DFT results

Task: estimate the DFT-r2SCAN result for trigonal intermetallic Ru$_3$Pt$_2$Ni (P3m1).
Answer: heat of formation 0.08 eV/atom

Q: What does DFT-PBEsol give for ThPo2Br2 (C2/m) (remark: doubtful)?
A: The density of electronic states g(E) within roughly 0.4 eV on either side of the Fermi level is 0.183 states/eV per atom.

Task: estimate the DFT-PBEsol result for Ta8Nb2C7S (C2/m) (middle pair).
Answer: density of electronic states g(E) within roughly 0.4 eV on either side of the Fermi level 0.362 states/eV per atom and pair interaction energy (negative = attractive) 0.103 eV

Task: estimate the HSE12s result for the (010) face of orthorhombic SSc$_5$Se$_4$ (Immm) (8.0-Å-thick slab).
Answer: calculated band gap 0.00 eV

Q: What does DFT-HSE06 give for the (010) face of monoclinic intermetallic CoCu$_7$ (P2$_1$/m) (5.0-Å-thick slab)?
A: The density of electronic states g(E) within roughly 0.2 eV on either side of the Fermi level is 0.329 states/eV per atom.

Task: estimate the DFT (LDA) result for the neutral Rh$_{i}$ defect in trigonal IrPtRhY$_3$Zn$_3$ (P3) (27-atom cell, chemical potentials of the pure elements) (remark: doubtful: it includes the strain energy of another functional's geometry).
Answer: energy of formation 0.82 eV

Task: estimate the DFT-PBEsol result for the (100) face of orthorhombic intermetallic PdAu (Pmma) (7.0-Å-thick slab).
Answer: work function Φ 5.48 eV

Task: estimate the DFT-HSE06 result for orthorhombic intermetallic FrPbBi (Imm2).
Answer: heat of formation -0.29 eV/atom

Q: What does r2SCAN+rVV10 give for monoclinic H$_4$OV$_2$ (C2/m)?
A: The heat of formation is -0.58 eV/atom.

Q: What does DFT-HSE06 give for the (010) face of monoclinic KCl$_2$ (potassium chloride) (C2/m) (8.7-Å-thick slab)?
A: The electron affinity χ is 3.24 eV.

Task: estimate the MACE-MPA-0 (machine-learned potential) result for monoclinic intermetallic AgIn$_4$Bi (Pm).
Answer: modulus of rigidity (Hill average) 5.73 GPa, modulus of elasticity (Hill average) 16.36 GPa and Poisson's ratio (Hill) 0.426

Task: estimate the DFT-r2SCAN result for Ni substituting for Pt in L12 Pt3In (Pm-3m) (1 in 24).
Answer: substitution energy 0.44 eV

Task: estimate the optB88-vdW result for the Br$_{Se}$ defect (next to 1 Ga and 3 Zn) in monoclinic AgZn$_2$GaSe$_4$ (silver zinc gallium selenide) (Pm) (sublattice concentration 1/16) (remark: doubtful: it includes the strain energy of another functional's geometry).
Answer: substitution energy 0.36 eV

Q: What does DFT-HSE06 give for rhombohedral intermetallic Ta$_7$Mo (R-3m) (remark: doubtful: it includes the strain energy of another functional's geometry)?
A: The heat of formation is -0.05 eV/atom.

Task: estimate the PBEsol+DMFT result for the (010) face of monoclinic sodium nickel oxide (P2$_1$/c) (6.0-Å-thick slab).
Answer: largest long-lived d-shell local moment in the paramagnetic state 1.810 μ_B and maximum instantaneous local moment of a d shell 1.875 μ_B

Task: estimate the vdW-DF-C09 result for AgAu5In4Sb4 (P-1).
Answer: density of electronic states g(E) within roughly 0.4 eV on either side of the Fermi level 0.378 states/eV per atom

Task: estimate the DFT-r2SCAN result for monoclinic Zr$_4$RuPt$_3$Ge$_4$ (zirconium ruthenium platinum germanide) (Pm).
Answer: V/N 17.0 A^3/atom

Q: What does DFT-r2SCAN give for a neutral K-on-La antisite in KLaFe2O6 (P4/mmm) (40-atom cell)?
A: The density of electronic states g(E) within roughly 0.4 eV on either side of the Fermi level is 0.194 states/eV per atom, the spin polarization near E$_F$ is 5.64 % and the largest atomic spin magnetic moment is 3.175 μ_B.

Q: What does DFT-HSE06 give for the (110) face of orthorhombic As$_4$CuGe$_3$ (Pmn2$_1$) (10.4-Å-thick slab)?
A: The IP is 4.94 eV.

Q: What does DFT-r2SCAN give for a neutral Co vacancy in Cr3Co (Pm-3n) (32-atom cell, Cr-rich)?
A: The energy of formation is 4.04 eV.

Q: What does HISS give for the (10-11) face of rhombohedral Ni$_3$Ge$_2$ (nickel germanide) (R-3m) (8.3-Å-thick slab)?
A: The work function Φ is 4.74 eV.

Task: estimate the mBEEF result for the (11-20) face of trigonal Nb$_3$VGa$_2$C$_2$ (niobium vanadium gallium carbide) (P3m1) (7.7-Å-thick slab).
Answer: work function Φ 3.64 eV

Task: estimate the DFT-HSE06 result for the (001) surface of SnS (P4/nmm) (11.8 Å film).
Answer: calculated E$_g$ (direct) 1.488 eV
In the lab, bulk SnS (alpha-SnS, orthorhombic Pnma) shows a smallest direct gap of 1.3 eV (single crystal, 300 K, spectroscopic ellipsometry).

Q: What does DFT-HSE06 give for the W$_{Hf}$ defect in orthorhombic HfPdSi (hafnium palladium silicide) (Pnma) (x_W = 12.5%)?
A: The calculated energy gap between occupied and unoccupied states is 0.000 eV.